DFT results

At the B3LYP level, AlF9Hg3Sn2 (space group C2/m) shows a volume of 22.8 Å³/atom.
According to r2SCAN, AlGdNb2O6 (space group C2/m) has a shear modulus of 100 GPa and a Young's modulus of 249 GPa.
At the r2SCAN+rVV10 level, Rb2PtAs2 (space group Cmcm) shows a density of 5.93 g/cm³, an energy above competing phases of 188 meV/atom, a cohesive energy of 3.18 eV/atom and a states at Fermi level of 0.77 per eV per atom.
According to G₀W₀@r2SCAN, S2Ta (space group P6_3/mmc) has a narrowing of the bands at the Fermi level by G0W0 from r2SCAN of -2 %, an occupied bandwidth by G0W0 from r2SCAN of 6.61 eV and a quasiparticle weight Z at the Fermi level by G0W0 from r2SCAN of 0.64.
At the G0W0 with the Bethe-Salpeter equation (from r2SCAN) level, O6PbSi2 (space group P-31m) (remark: estimated for the indirect exciton, with the direct one at 3.24 eV) shows a calculated optical gap by G0W0 and the Bethe-Salpeter equation of 3.04 eV.
According to HSE06, pyrochlore Lu2O7Sn2 has a calculated band gap of 4.42 eV.
According to r2SCAN, BN2O6P3 (space group C2) has a bulk modulus of 60 GPa.
According to r2SCAN, CaHg2 (space group P6/mmm) has a density of 9.69 g/cm³, an energy above competing phases of -34 meV/atom, a cohesive energy of 1.53 eV/atom and a states at Fermi level of 0.43 per eV per atom.
At the r2SCAN+rVV10 level, Ga2HgS2 (space group P-6m2) shows a bulk modulus of 30 GPa.
At the r2SCAN level, AlAuSnTe4 (space group I-4) shows a formation energy of -0.29 eV/atom.
At the PBEsol level, YSc2Se3 (space group P-3m1) shows a net magnetic moment of 0.00 μB/atom.
At the HSE06 level, Al2O6Sr3 (space group R-3c) shows a net magnetic moment of 0.00 μB/atom.
According to AMSET without the carriers' screening of phonons (r2SCAN's bands fitted to HSE06's, with spin-orbit coupling), AcAs (space group Fm-3m) (temperature: 300, bands: hse06, carriers: electrons, doping: 19) has a Seebeck coefficient with 10¹⁹ electrons per cm³ at 300 K by AMSET of -200 μV/K, a peak power factor with electrons at 300 K by AMSET of 12.9 μW/(cm K²), a peak power factor with electrons at 300 K by AMSET along the best axis of 12.9 μW/(cm K²), a ratio of the best axis's peak power factor with electrons at 300 K by AMSET to the worst axis's at that doping of 1.0 and a peak figure of merit with electrons at 300 K for an assumed lattice of 0.30.
Experiment gives CaP2Zn2 (P-3m1) a thermal conductivity of 3.3 W/(m K) (295 K, experimental lattice thermal conductivity). At the Boltzmann equation in PET-MAD, on a structure that the potential relaxed and DFT didn't level, CaP2Zn2 (space group P-3m1) (temperature: 300, grain: 50) shows a mean lattice thermal conductivity at 300 K by the Boltzmann equation in a learned potential of 6.61 W/(m K), a lattice thermal conductivity in its best direction at 300 K by the Boltzmann equation in a learned potential of 7.26 W/(m K), a lattice thermal conductivity in its worst direction at 300 K by the Boltzmann equation in a learned potential of 5.31 W/(m K), a ratio of the best direction's lattice thermal conductivity to the worst's at 300 K by the Boltzmann equation in a learned potential of 1.37, a mean lattice thermal conductivity with one isotope of each element at 300 K by the Boltzmann equation in a learned potential of 6.88 W/(m K) and a mean width of the phonons, as a share of their frequency, at 300 K by the Boltzmann equation in a learned potential of 2.20 %.
At the r2SCAN level, YMg9 (space group P-6m2) shows a highest vibration at Γ, without the longitudinal shift of 264 cm⁻¹, a lowest optical vibration of 40 cm⁻¹ and a frequency of Y in step with its own copies of 73 cm⁻¹.
According to r2SCAN, CHf2Se MAX phase has a root-mean-square Fermi velocity of 6.46 10⁵ m/s, a plasma frequency along a of 3.46 eV, a plasma frequency along b of 3.46 eV and a plasma frequency along c of 2.65 eV.
At the ensemble Monte Carlo (on r2SCAN's valleys corrected by HSE06) level, AgBeLiSiTe4 (space group I-4) (bands: hse06, direction: fastest, kelvin: 300, field: 100, length: 50) shows a maximum drift velocity of electrons of 0.64 10⁷ cm/s, a field at which electrons reach 90% of their maximum velocity of 63 kV/cm, a fall of the electrons' velocity between the field of its maximum and twice that field of 15 %, a drift velocity of electrons at 100 kV/cm of 0.64 10⁷ cm/s, a mean energy of electrons at 100 kV/cm of 0.112 eV and a mean velocity of electrons over their first 50 nm at 100 kV/cm of 0.68 10⁷ cm/s.
At the r2SCAN level, a (011)-oriented LuS6Sr2Ta surface (space group P2_1/c) shows an ionization energy of 5.88 eV.
According to r2SCANh, BaGa2O4 (space group Cm) has a calculated least direct gap of 4.52 eV and a density of 5.24 g/cm³.
According to r2SCAN+rVV10, a (112)-oriented Au2Cd2Cs surface (space group I4/mmm) has a surface energy of 0.53 J/m2.
According to r2SCAN, from the optical spectrum, CuFS (space group P-1) has a plasma energy of the free electrons of 1.88 eV.
At the r2SCAN level, BaGeSn (space group Pnma) (spin-unpolarized) shows a calculated band gap of 0.65 eV.
At the r2SCAN+rVV10 level, MgIn2 (space group P4/nmm) shows a width of the hyperbolic range of photon energy of 0.00 eV, a chroma C* of 0.0, a lightness L* of 96, a redness a* of 0.00, a yellowness b* of 0.0 and a least plasma energy over polarisations of 8.17 eV.
As measured, BiNbO4 (phase not stated) has a band gap of 2.6 eV. At the DD-r2SCANH with spin-orbit coupling level, BiNbO4 (space group P2/c) shows a calculated band gap of 3.41 eV.
At the HSE06 level, Cu4S24Ti11 (space group P-1) (spin-unpolarized) shows a formation energy of -1.26 eV/atom.
At the r2SCAN level, a (211)-oriented C3LiN15Na8 surface (space group P4/mmm) shows a surface energy of 0.45 J/m2.
According to r2SCAN, CdSiSr4 (space group P2_1/m) has a formation energy of -0.32 eV/atom.
At the r2SCAN level, RhSiTe (space group P2_1/c) (gap: own, wavelength: 2000, thickness: 500) shows a calculated height of the onset of absorption above the band gap of 0.31 eV, a calculated Kane energy of the transition across the least direct gap of 1.74 eV, a refractive index at 2000 nm of 4.31 and a birefringence at 2000 nm of 0.522.
According to r2SCAN+U, O4PtV (space group Cmmm) (temperature: 300) has a share of the heat-carrying phonons' scattering that is by four-phonon collisions at 300 K by the Boltzmann equation in r2SCAN+U of 3.9 % and a free path beyond which half of the heat is carried at 300 K by the Boltzmann equation in r2SCAN+U of 97.4 nm.
At the r2SCAN+rVV10 level, GeInPSi (space group Pmc2_1) shows a volume of 23.1 Å³/atom.
At the r2SCAN, from the optical spectrum level, MgN3TaTi (space group C2/m) shows a plasma energy of the free electrons of 4.82 eV.
According to r2SCAN, Na2Gd3VW4O20 (space group I-4) has a lowest optical vibration of 51 cm⁻¹.